AlCHfNb [P-3m1, no. 164] / PET-MAD-S 1.6 (machine-learned potential) / VRH shear modulus G: 115.7 GPa / polycrystalline Young's modulus (Hill): 276.7 GPa / elastic tensor component C11: 294.0 GPa / elastic tensor component C12: 65.29 GPa / elastic tensor component C13: 90.65 GPa / elastic tensor component C33: 281.7 GPa
MoTa2 [Fmmm, no. 69] / PET-OMAD-S (machine-learned potential) / VRH shear modulus G: 44.58 GPa / polycrystalline Young's modulus (Hill): 124.4 GPa / Voigt-Reuss-Hill Poisson ratio ν_VRH: 0.395 / polycrystalline longitudinal elastic wave velocity v_l: 4.131 km s⁻¹ / transverse wave speed c_T in a polycrystalline solid: 1.719 km s⁻¹ / elastic-constant Debye temperature T_D: 226.1 K
AuAg9InSn [Pm] / MACE-MPA-0 (machine-learned potential) / VRH shear modulus G: 19.42 GPa / polycrystalline Young's modulus (Hill): 53.55 GPa / Voigt-Reuss-Hill Poisson ratio ν_VRH: 0.379 / polycrystalline longitudinal elastic wave velocity v_l: 3.109 km s⁻¹ / transverse wave speed c_T in a polycrystalline solid: 1.373 km s⁻¹ / elastic-constant Debye temperature T_D: 173.4 K
HfNbO4 [P-4m2, no. 115] / SevenNet-0 (machine-learned potential) / VRH shear modulus G: 42.26 GPa / polycrystalline Young's modulus (Hill): 116.0 GPa / elastic tensor component C11: 268.4 GPa / elastic tensor component C12: 193.7 GPa / elastic tensor component C13: 71.87 GPa / elastic tensor component C33: 210.8 GPa
ordered Sn0.5Si0.5O2 [Cmmm, no. 65] / SevenNet-l3i5 (machine-learned potential) / VRH shear modulus G: 122.1 GPa / polycrystalline Young's modulus (Hill): 308.1 GPa / Voigt-Reuss-Hill Poisson ratio ν_VRH: 0.262 / polycrystalline longitudinal elastic wave velocity v_l: 8.115 km s⁻¹ / transverse wave speed c_T in a polycrystalline solid: 4.608 km s⁻¹ / elastic-constant Debye temperature T_D: 704.5 K
N5Nb4V [I4/mmm, no. 139] / MACE-MPA-0 (machine-learned potential) / VRH shear modulus G: 88.91 GPa / polycrystalline Young's modulus (Hill): 240.3 GPa / elastic tensor component C11: 387.4 GPa / elastic tensor component C12: 287.3 GPa / elastic tensor component C13: 164.8 GPa / elastic tensor component C33: 424.7 GPa
ordered Ge0.1Si0.9 [Imm2, no. 44] / PET-OMAD-S (machine-learned potential) / VRH shear modulus G: 49.57 GPa / polycrystalline Young's modulus (Hill): 124.6 GPa / Voigt-Reuss-Hill Poisson ratio ν_VRH: 0.257 / calculated Vickers hardness (empirical relation): 7.486 GPa / polycrystalline longitudinal elastic wave velocity v_l: 7.541 km s⁻¹ / transverse wave speed c_T in a polycrystalline solid: 4.312 km s⁻¹
Mg2Pb [Fm-3m, no. 225] / r2SCAN / VRH shear modulus G: 29.82 GPa / polycrystalline Young's modulus (Hill): 71.93 GPa / elastic tensor component C11: 75.11 GPa / elastic tensor component C12: 23.62 GPa / elastic tensor component C44: 32.90 GPa / Voigt-Reuss-Hill Poisson ratio ν_VRH: 0.206; vs expt.: shear modulus = 28.4 GPa (Voigt average from measured stiffnesses), Young's modulus = 68.2 GPa, C11 = 71.7 GPa, C12 = 22.1 GPa, C44 = 30.9 GPa, Poisson's ratio = 0.21
fcc Al / PET-OMat-S (machine-learned potential) / VRH shear modulus G: 26.90 GPa / polycrystalline Young's modulus (Hill): 72.19 GPa / elastic tensor component C11: 104.8 GPa / elastic tensor component C12: 61.78 GPa / elastic tensor component C44: 31.21 GPa / Voigt-Reuss-Hill Poisson ratio ν_VRH: 0.342; vs expt.: shear modulus = 26.5 GPa (isotropic-solid value), Young's modulus = 70 GPa (bulk), C11 = 107 GPa (single crystal, 300 K), C12 = 61 GPa (face-centred cubic, literature experiment), C44 = 28 GPa (single crystal, 300 K), Poisson's ratio = 0.33 (cast)
TiPtS4 [P2/m] / MACE-MPA-0+D3(BJ) (machine-learned potential) / VRH shear modulus G: 20.87 GPa / polycrystalline Young's modulus (Hill): 53.25 GPa / Voigt-Reuss-Hill Poisson ratio ν_VRH: 0.276
GaSb [F-43m], on the lattice of InSb / PBE / VRH shear modulus G: 19.45 GPa / polycrystalline Young's modulus (Hill): 40.02 GPa / elastic tensor component C11: 36.68 GPa / elastic tensor component C12: 2.90 GPa / elastic tensor component C44: 21.37 GPa / transverse wave speed c_T in a polycrystalline solid: 2.114 km s⁻¹; vs expt.: unstrained GaSb (phase not stated): shear modulus = 34.2 GPa (isotropic average); unstrained GaSb (zincblende, F-43m): Young's modulus = 88 GPa (isotropic polycrystal average)
AsCuNiSb [P3m1, no. 156] / PET-OMat-S (machine-learned potential) / VRH shear modulus G: 28.78 GPa / polycrystalline Young's modulus (Hill): 78.72 GPa / elastic tensor component C11: 144.3 GPa / elastic tensor component C12: 82.53 GPa / elastic tensor component C13: 72.48 GPa / elastic tensor component C33: 149.7 GPa
ordered In0.75Ga0.25P [Amm2, no. 38], keeping the In3GaAs4 lattice / PBEsol / VRH shear modulus G: 31.43 GPa / polycrystalline Young's modulus (Hill): 73.62 GPa / Voigt-Reuss-Hill Poisson ratio ν_VRH: 0.171 / polycrystalline longitudinal elastic wave velocity v_l: 4.359 km s⁻¹ / transverse wave speed c_T in a polycrystalline solid: 2.746 km s⁻¹ / elastic-constant Debye temperature T_D: 300.7 K
Ba2CoNiTe4 [P4mm, no. 99] / SevenNet-l3i5 (machine-learned potential) / VRH shear modulus G: 12.77 GPa / polycrystalline Young's modulus (Hill): 34.24 GPa / elastic tensor component C11: 62.85 GPa / elastic tensor component C12: 34.34 GPa / elastic tensor component C13: 20.99 GPa / elastic tensor component C33: 50.37 GPa
ordered Cd0.5Zn0.5WO4 [P2, no. 3] / PBE / VRH shear modulus G: 36.48 GPa / polycrystalline Young's modulus (Hill): 98.87 GPa / Voigt-Reuss-Hill Poisson ratio ν_VRH: 0.355 / polycrystalline longitudinal elastic wave velocity v_l: 4.639 km s⁻¹ / transverse wave speed c_T in a polycrystalline solid: 2.198 km s⁻¹
CsI3Pb [Pm-3m, no. 221], keeping the CsPbBr3 lattice / r2SCAN / VRH shear modulus G: 13.29 GPa / polycrystalline Young's modulus (Hill): 35.83 GPa / elastic tensor component C11: 92.67 GPa / elastic tensor component C12: 12.46 GPa / elastic tensor component C44: 4.92 GPa
ZrTa7Si8 [Amm2] / PET-OMat-S (machine-learned potential) / VRH shear modulus G: 61.26 GPa / polycrystalline Young's modulus (Hill): 163.3 GPa
L12 FePd3 [Pm-3m, no. 221] / EAM (force field) / VRH shear modulus G: 58.63 GPa / polycrystalline Young's modulus (Hill): 160.0 GPa / elastic tensor component C11: 242.2 GPa / elastic tensor component C12: 174.0 GPa / elastic tensor component C44: 84.30 GPa / Voigt-Reuss-Hill Poisson ratio ν_VRH: 0.364; vs expt.: C11 = 206 GPa (L12 ordered (Cu3Au type), 80 K), C44 = 90 GPa (L12 ordered (Cu3Au type), 80 K)
ordered Ta0.5Nb0.5P [Cm, no. 8] / PET-OMat-S (machine-learned potential) / VRH shear modulus G: 123.0 GPa / polycrystalline Young's modulus (Hill): 305.1 GPa / Γ-point frequency of the computational cell's topmost phonon branch: 393.0 1/cm / energy difference ΔE with respect to the Pmm2 ordered configuration: 0.157 meV per atom
PdFe2Co [P3m1] / MACE-MPA-0 (machine-learned potential) / VRH shear modulus G: 42.61 GPa / polycrystalline Young's modulus (Hill): 117.5 GPa / elastic tensor component C11: 231.0 GPa / elastic tensor component C12: 156.9 GPa / elastic tensor component C13: 102.7 GPa / elastic tensor component C33: 265.9 GPa
Nb [Im-3m] / GFN1-xTB (tight binding) / VRH shear modulus G: 36.04 GPa / polycrystalline Young's modulus (Hill): 96.42 GPa / elastic tensor component C11: 140.9 GPa / elastic tensor component C12: 78.17 GPa / elastic tensor component C44: 39.54 GPa / Voigt-Reuss-Hill Poisson ratio ν_VRH: 0.338; vs expt.: shear modulus = 38 GPa (bcc), Young's modulus = 104.9 GPa (bcc), C11 = 246.5 GPa (bcc, single crystal, 300 K, adiabatic), C12 = 134.5 GPa (bcc, single crystal, 300 K, adiabatic), C44 = 28 GPa (bcc, single crystal, ultrasonic), Poisson's ratio = 0.397 (bcc)
r-BN / r²SCAN+rVV10 / VRH shear modulus G: 102.0 GPa / polycrystalline Young's modulus (Hill): 248.2 GPa / elastic tensor component C11: 933.8 GPa / elastic tensor component C12: 203.1 GPa / elastic tensor component C13: -0.77 GPa; vs expt.: BN (hexagonal, P63/mmc): Young's modulus = 35 GPa (ceramic, hot-pressed, perpendicular to pressing direction); BN (zincblende, F-43m): shear modulus = 410 GPa (ceramic, resonance ultrasound spectroscopy with micromechanics correction)
As5In6P [P3m1, no. 156] / PBEsol / VRH shear modulus G: 26.54 GPa / polycrystalline Young's modulus (Hill): 68.97 GPa / elastic tensor component C11: 98.29 GPa / elastic tensor component C12: 39.88 GPa / elastic tensor component C13: 33.54 GPa / elastic tensor component C33: 105.0 GPa
CsW2S6 [Fd-3m] / PET-OMAD-S (machine-learned potential) / VRH shear modulus G: 39.63 GPa / polycrystalline Young's modulus (Hill): 97.18 GPa / elastic tensor component C11: 102.9 GPa / elastic tensor component C12: 37.23 GPa / elastic tensor component C44: 44.95 GPa
ordered CdS0.25Te0.75 [Pmm2, no. 25] / PBEsol / VRH shear modulus G: 14.78 GPa / polycrystalline Young's modulus (Hill): 40.00 GPa / Voigt-Reuss-Hill Poisson ratio ν_VRH: 0.353 / polycrystalline longitudinal elastic wave velocity v_l: 3.383 km s⁻¹ / transverse wave speed c_T in a polycrystalline solid: 1.614 km s⁻¹
RuNiSi4 [P4/mmm] / SevenNet-0 (machine-learned potential) / VRH shear modulus G: 13.51 GPa / polycrystalline Young's modulus (Hill): 39.27 GPa / elastic tensor component C11: 141.7 GPa / elastic tensor component C12: 126.7 GPa / elastic tensor component C13: 144.5 GPa / elastic tensor component C33: 202.1 GPa
ordered Hg0.2Zn0.8Se0.6Te0.4 [R3m, no. 160] / SevenNet-l3i5 (machine-learned potential) / VRH shear modulus G: 17.23 GPa / polycrystalline Young's modulus (Hill): 46.03 GPa / elastic tensor component C11: 71.64 GPa / elastic tensor component C12: 34.08 GPa / elastic tensor component C13: 30.69 GPa / elastic tensor component C33: 87.74 GPa
Ni2AuPb [Fm-3m] / MACE-MPA-0 (machine-learned potential) / VRH shear modulus G: 16.67 GPa / polycrystalline Young's modulus (Hill): 47.76 GPa / elastic tensor component C11: 121.8 GPa / elastic tensor component C12: 116.0 GPa / elastic tensor component C44: 42.60 GPa / Voigt-Reuss-Hill Poisson ratio ν_VRH: 0.432
hexagonal AsK3 / LDA / VRH shear modulus G: 8.17 GPa / polycrystalline Young's modulus (Hill): 21.03 GPa / elastic tensor component C11: 30.37 GPa / elastic tensor component C12: 14.92 GPa / elastic tensor component C13: 5.18 GPa
ordered Hf2.5Ti0.5CN2 [P-3m1, no. 164] / MACE-MPA-0 (machine-learned potential) / VRH shear modulus G: 159.5 GPa / polycrystalline Young's modulus (Hill): 399.1 GPa / elastic tensor component C11: 478.1 GPa / elastic tensor component C12: 157.8 GPa / elastic tensor component C13: 173.2 GPa / elastic tensor component C33: 443.6 GPa
Co3Fe4Pt [Cmmm, no. 65] / PET-OMat-S (machine-learned potential) / VRH shear modulus G: 55.98 GPa / polycrystalline Young's modulus (Hill): 151.5 GPa / Voigt-Reuss-Hill Poisson ratio ν_VRH: 0.353 / polycrystalline longitudinal elastic wave velocity v_l: 4.922 km s⁻¹ / transverse wave speed c_T in a polycrystalline solid: 2.347 km s⁻¹ / elastic-constant Debye temperature T_D: 341.8 K
C4HfTa3 [Pm-3m, no. 221] / MACE-MPA-0 (machine-learned potential) / VRH shear modulus G: 229.3 GPa / polycrystalline Young's modulus (Hill): 565.8 GPa / elastic tensor component C11: 719.4 GPa / elastic tensor component C12: 171.6 GPa / elastic tensor component C44: 203.6 GPa / Voigt-Reuss-Hill Poisson ratio ν_VRH: 0.234